Simulation summary

In the lab, Na3GaP2O8 (P-1) shows a volume of 12.20 Å³/atom (293 K, diffraction). At the MACE-MPA-0 (machine-learned potential) level, Na₃GaP₂O₈ in C2/m, No. 12 shows a volume per atom of 11.6 Å³/atom.

According to mBEEF, CaAu₄Sb₂ in R3̄m, No. 166 has a volume per atom of 22.6 Å³/atom.

As measured, InPS4 (tetragonal, I-4) has a density of 3.177 g/cm³ (calculated from X-ray cell). According to r2SCAN+D3(BJ), InPS₄ in I222, No. 23 has a density of 2.990 g/cm3, a mean nearest-neighbor separation of 2.127 Å, a unit-cell edge length a of 5.813 Å, a cell length b of 6.143 Å, a c-axis lattice parameter of 8.524 Å and a mean In-site bond distance (CN = 4) of 2.476 Å.

At the r2SCAN+SOC level, Ge₃C in Imm2, No. 44 shows an E_form of 0.67 eV/atom.